With HSE, we obtain for Nb4AlSn (I422) a calculated band gap of 0.00 eV.
With LDA, we obtain for KYHfTiO6 (F-43m) (at 8 GPa) a calculated band gap of 2.26 eV.
Calculations on orthorhombic Co5Ni6Al (Immm) with PBEsol+DMFT yield a calculated band gap of 0.00 eV.
With rSCAN, we obtain for cubic MgFeIrSn (F-43m) a V/N of 15.7 A^3/atom.
With GGA-PBEsol, we obtain for tetragonal Ti5WRu4 (P4/mmm) (pressure: 4 GPa) a V/N of 14.2 A^3/atom.
With HSE, we obtain for rhombohedral Gd2Rh3Al (R-3m) (pressure: 7.5 GPa) a D(E) averaged from about 0.2 eV below to about 0.2 eV above E_F of 0.297 states/eV per atom, a spin polarisation near the Fermi level of 18.65 % and a largest atomic spin magnetic moment of 7.112 μB.
With GGA-PBEsol, we obtain for tetragonal Ca3Hf2Te7 (I4/mmm) a D(E) averaged from about 0.4 eV below to about 0.4 eV above E_F of 0.269 states/eV per atom.
With r²SCAN, we obtain for Sc2Co3Si (P63/mmc) a single-crystal elastic constant C44 of 65.93 GPa, a ν (Hill average) of 0.279, a polycrystalline longitudinal sound velocity of 6.807 km s⁻¹, an aggregate shear-wave velocity V_S of 3.769 km s⁻¹ and a θ_D from elastic constants of 527.8 K.
Calculations on cubic RhRu7 (Fm-3m) with MS0 yield a V/N of 13.4 A^3/atom.
With GFN1-xTB (tight binding), we obtain for rhombohedral SnPb4Se5 (R-3m) (-1.2% strain applied along the [1-100] axis) a V/N of 25.1 A^3/atom.
With rev-vdW-DF2, we obtain for monoclinic P4Se2S3 (C2/c) (lattice fixed to that of As4Se2S3) a calculated smallest direct gap of 0.735 eV.
Calculations on TiCu5 (F-43m) (+1.5% uniaxial strain along [110]) with r²SCAN yield a density of 8.050 g/cm^3, a mean distance to the closest neighbouring atom of 2.492 Å, a shortest center-to-vertex distance in the Ti coordination polyhedron of 2.765 Å, a distance from titanium to the furthest atom in its first coordination sphere of 2.925 Å and a mean transverse normal strain of -0.436 %.
With HISS, we obtain for orthorhombic Au9CuAg2 (Cmmm) (pressure: 4 GPa) a D(E) averaged from about 0.4 eV below to about 0.4 eV above E_F of 0.211 states/eV per atom.
Calculations on tetragonal Hf2MnPt9 (P4/mmm) (ferromagnetically ordered) with HSE yield a D(E) averaged from about 0.4 eV below to about 0.4 eV above E_F of 0.361 states/eV per atom, a spin polarisation near the Fermi level of -2.11 % and a largest atomic spin magnetic moment of 4.422 μB.
When UIn3 (Pm-3m) is measured, the ordered moment is 1 μB (for U). Calculations on UIn3 (Pm-3m) with GGA-PBEsol (remark: not the ground state) yield a single-crystal elastic constant C12 of 56.84 GPa, a single-crystal elastic constant C44 of 55.38 GPa, a largest atomic spin magnetic moment of 2.244 μB, a ν (Hill average) of 0.260, a polycrystalline longitudinal sound velocity of 3.689 km s⁻¹ and an aggregate shear-wave velocity V_S of 2.101 km s⁻¹.
With GGA-PBEsol, we obtain for Cu6GaSb (Pmm2) (+4.5% shear strain between [001] and [100]) a D(E) averaged from about 0.2 eV below to about 0.2 eV above E_F of 0.270 states/eV per atom, a strain energy per atom of 4.223 meV per atom and a shear stress τ of 2.403 GPa.
Experimentally, Ge (Fd-3m) has a volume of 22.63 Å³/atom (diffraction). Calculations on hexagonal-diamond Ge with MACE-MPA-0 (machine-learned potential) yield a V/N of 23.6 A^3/atom.
Calculations on monoclinic Al2TeS4 (C2/m) (strained +1.5% in shear between [010] and [100]) with HSE06+D3 yield a calculated smallest direct gap of 2.654 eV, an orientationally averaged effective hole mass (harmonic average) of 0.964 m_e, a strain energy per atom of 0.058 meV per atom and a shear stress τ of 0.045 GPa.
Calculations on monoclinic CrZn6Ga6 (C2/m) with LDA yield a magnetic moment per atom of 0.20 Bohr magnetons per atom.
With GGA-PBEsol, we obtain for monoclinic Na2LaYSe4 (P2/m) (remark: without LO-TO splitting) a top zone-centre optical mode of 204 1/cm.
With LDA (VWN), we obtain for cubic NiAuCuIn (F-43m) a D(E) averaged from about 0.4 eV below to about 0.4 eV above E_F of 0.440 states/eV per atom.
With HSE06+D3, we obtain for monoclinic Ga2Te2ClBr (Cm) a first-shell ⟨d⟩ at the Ga site of 2.228 Å.
With LDA, we obtain for trigonal Ca6SO2I6 (P-31m) an electron band mass of 0.75 m_e.
With GGA-PBEsol, we obtain for Ti5Cu6Al (Immm) a V/N of 13.8 A^3/atom.